Simulation summary

epsilon-bismuth trioxide (Pccn), +1.5% biaxial strain parallel to (100) / DFT-r2SCAN / average volume per atom: 18.4 Å³/atom; vs expt.: unstrained Bi2O3 (Pccn): volume 17.62 Å³/atom (293 K, diffraction)
Ir2Ag (I4/mmm) / DFT-PBEsol / average volume per atom: 15.0 Å³/atom
Ba2SrH3O3Br3 (R3), ε_[11-20] = +2%, uniaxial / SevenNet-l3i5 (machine-learned potential) / average volume per atom: 22.2 Å³/atom
CsScS2 (P63/mmc), under 3 GPa / DFT-r2SCAN / average volume per atom: 24.5 Å³/atom
HfNb4 (Fmmm) / DFT-PBEsol / average volume per atom: 18.2 Å³/atom
Hf4TiS6Se4 (P3m1), ε_[1-100] = -0.5%, uniaxial / r²SCAN+D3(BJ) / average volume per atom: 22.8 Å³/atom
Ti4Ru4C3N (I4mm) / DFT-PBEsol / average volume per atom: 11.2 Å³/atom
NaAlPoTe (Ima2) / r²SCAN+D3(BJ)-ATM / average volume per atom: 29.8 Å³/atom
MgZnO2 (P-4m2), +1% uniaxial strain along [001] / rigid-ion Morse (force field) / average volume per atom: 11.9 Å³/atom
SrCu2SiS3Se (P1) / DFT-PBEsol / average volume per atom: 20.5 Å³/atom
ScInBiO2 (I4mm), -2.4% biaxial strain in the (001) plane / rMS-RPBEl / average volume per atom: 18.1 Å³/atom
AuBiOTe (Cmme), under 4.5 GPa / vdW-DF3-opt1 / average volume per atom: 20.5 Å³/atom
LaRuRhP2 (I-4m2) / HSE03 / average volume per atom: 17.6 Å³/atom
HfTiCSi (Pmn21) / DFT-PBEsol / average volume per atom: 13.5 Å³/atom
AuAgSn (P4/nmm) / DFT-HSE06 / average volume per atom: 20.4 Å³/atom
Ba4Pd4Te3Se (Imm2), +2% biaxial strain parallel to (010) / DFT-PBEsol / average volume per atom: 27.9 Å³/atom
AuCuGa2Te4 (I-42m) / HISS / average volume per atom: 28.3 Å³/atom
HfRhCuSi2 (I-4m2) / BEEF-vdW / average volume per atom: 14.8 Å³/atom
FeAl2 (Fddd) / DFT-HSE06 / average volume per atom: 12.4 Å³/atom
CdZnSi2Sb2P2 (C2) / DFT-r2SCAN / average volume per atom: 24.2 Å³/atom
Mg2CdZnO4 (P-4m2), under 4 GPa / DFT-PBEsol / average volume per atom: 12.5 Å³/atom
Pd3Ge (I4/mcm) / DFT-PBEsol / average volume per atom: 14.5 Å³/atom
LaPt3B (P4mm) / PET-OMAD-S (machine-learned potential) / average volume per atom: 16.5 Å³/atom
Be2TeO (Cm) / DFT-r2SCAN / average volume per atom: 16.7 Å³/atom